According to HSE06@PBE, Al2InGaO6 (R3, no. 146) has a computed electronic band gap of 5.1 eV. According to rev-vdW-DF2, MnAs(001) surface (Pnma, no. 62) (film thickness 6.0 Å) (remark: doubtful: it includes the strain energy of another functional's geometry) has a specific surface energy of 1.6 J/m². According to DFT-PBE, a sheet of NbWS2Se2 (biaxial strain ε∥ = +1.6%) has an a of 3.395 Å, a unit cell dimension b of 5.893 Å and a thickness between the outermost atoms of 3.213 Å. According to DFT-PBE, the (010) surface of FeNiB2 (Amm2) (4.4 Å film) has a total magnetic moment per atom of 0.4 μ_B/atom. According to r2SCAN+SOC, the (010) surface of Nb3WSi8 (Immm) (12.2 Å film) has a work function of 4.3 eV. At the vdW-DF-cx level, HfZrTiSe6 (P312, no. 149) (remark: doubtful) shows a density of states within about 0.2 eV of the Fermi energy of 0.137 states/eV per atom. At the DFT-PBEsol level, Ag2F(11-20) surface (P-3m1, no. 164) (film thickness 7.2 Å) (remark: doubtful: it includes the strain energy of another functional's geometry) shows a specific surface energy of 0.8 J/m². According to r2SCAN+rVV10, a neutral germanium antisite on the antimony site (site 1 of 2) in trigonal GeSb4Te7 (36-atom supercell, elemental reference states) has a defect formation enthalpy ΔHf of 0.4 eV. At the MACE-MPA-0 (machine-learned potential) level, the neutral selenium vacancy in rock-salt SnSe (Fm-3m, no. 225) (Se-rich limit, 32-atom supercell) shows a defect formation enthalpy ΔHf of 1.8 eV. At the r2SCAN+rVV10 level, Ge2InSbTe5 (P3m1, no. 156) shows an a of 4.207 Å and a unit-cell edge length c of 17.45 Å. According to DFT-PBE, the neutral tin vacancy (site 1 of 3) in SnSiGe2 (Pm, no. 6) (24-atom supercell) has a density of states within about 0.4 eV of the Fermi energy of 0.281 states/eV per atom. According to DFT-PBE, the neutral titanium vacancy in TaTiSi2 (Cmmm, no. 65) (32-atom supercell) has a density of states within about 0.4 eV of the Fermi energy of 0.583 states/eV per atom. According to PBE0, Y4MgZnSe8 (F-43m) (remark: doubtful: it includes the strain energy of another functional's geometry) has an enthalpy of mixing ΔH_mix from the Fd-3m end members Y2ZnSe4 and Y2MgSe4 of 1.037 meV/atom. According to DFT-PBE, Ge3Si (Pmn2_1, no. 31) (remark: doubtful: it includes the strain energy of another functional's geometry) has a formation energy of 0.0 eV atom⁻¹. In the lab, GeSe (orthorhombic (GeS-type, Pnma)) shows an ionisation energy of 5.47 eV (photoemission). At the HSE06@PBE level, a sheet of orthorhombic GeSe (thickness of 2 layers) shows an ionization energy of 5.0 eV. At the MACE-MPA-0 (machine-learned potential) level, the (010) surface of TiVSi4 (Amm2) (5.1 Å film) shows a specific surface energy of 1.9 J/m². At the DFT-PBE level, the neutral aluminum vacancy (next to 8 Al and 3 Ni) in Ni2Al5 (P6_3/mmc, no. 194) (28-atom supercell) shows a mean radial displacement of the defect's first coordination shell (positive outward) of -0.027 Å and a displacement d_max of the most displaced host atom of 0.148 Å. At the DFT-PBE level, a neutral Al vacancy in CuAlSiSe4 (I-4) (35-atom cell) shows a mean radial displacement of the defect's first coordination shell (positive outward) of -0.397 Å and a displacement d_max of the most displaced host atom of 0.566 Å. According to DFT (r2SCAN), Mg3SSe2(10-10) surface (P-3m1, no. 164) (film thickness 6.6 Å) has a CBM depth below vacuum of 3.2 eV. At the PBE+D3(BJ) level, In3GaSe2S2 (P3m1, no. 156) (-3% biaxial strain in the (0001) plane) shows an a of 3.770 Å and a unit-cell edge length c of 16.60 Å. At the DFT (r2SCAN) level, a neutral chromium antisite on the silicon site in a sheet of CrSiTe3 (30-atom supercell) (remark: doubtful) shows an ionization energy of 5.3 eV. According to DFT-PBE, TiCr2Mo3N6 (P-31m, no. 162) has a density of states within about 0.4 eV of the Fermi energy of 0.503 states/eV per atom, a spin polarization near EF of 19.57 % and a largest atomic spin magnetic moment of 1.047 Bohr magnetons. According to DFT-PBEsol, Au2O3(010) surface (Fdd2, no. 43) (film thickness 12.8 Å) has a specific surface energy of 1.3 J/m². According to r2SCAN+SOC, Al6GaBP8 (F-43m, no. 216) has an enthalpy of mixing ΔH_mix from the P-43m end members Al3GaP4 and Al3BP4 of 21.82 meV/atom. According to DFT-PBE, HgSnCO(11-20) surface (R3m, no. 160) (film thickness 7.2 Å) has a CBM depth below vacuum of 4.7 eV. At the DFT-PBE level, PtSeTe (P3m1) (remark: doubtful) shows a density of states within about 0.4 eV of the Fermi energy of 0.323 states/eV per atom. According to DFT-PBEsol, GaAlSb2(11-20) surface (R3m, no. 160) (film thickness 6.5 Å) has a specific surface energy of 0.6 J/m². According to MS2, CsRbZn2Br6 (P-6m2, no. 187) (remark: doubtful: it includes the strain energy of another functional's geometry) has a formation energy of -1.3 eV atom⁻¹. According to DFT-PBEsol, SnGeO4 (P2_1/c, no. 14) has an a of 4.909 Å, a unit cell dimension b of 4.913 Å, a unit-cell edge length c of 4.931 Å, a density of 7.142 g/cm3, a ⟨dNN⟩ of 1.921 Å and an angle between the a and c axes of the conventional cell of 93.33 deg. At the DFT-PBE level, the (100) surface of Ti2GeSi3 (C2) (4.2 Å film) shows a work function of 4.2 eV. According to DFT-PBEsol, Co2C(100) surface (Pnnm, no. 58) (film thickness 6.5 Å) has a work function of 4.7 eV. At the HSE03 level, a sheet of Sb2STe2 (R3m, no. 160) (thickness of 2 layers) (remark: doubtful) shows a CBM depth below vacuum of 3.9 eV.